WC run on titanium dioxide (TiO2) in P4_2/nmc finished: volume per atom = 9.7 A^3/atom; vs expt.: TiO2 (P42/mnm): volume 10.41 Å³/atom (diffraction)
DFT-PBEsol run on Mg3Al2N4 in C2/c, +2.4% uniaxial strain along [100] finished: volume per atom = 10.9 A^3/atom
MACE-MPA-0 (machine-learned potential) run on Mn2ZrTiO6 in R3, (0001) in-plane biaxial strain of +3.6% (remark: not the ground state) finished: volume per atom = 12.7 A^3/atom
Stillinger-Weber (force field) run on CdZn3Te4 in Cm, (001) in-plane biaxial strain of -2.25% finished: volume per atom = 29.0 A^3/atom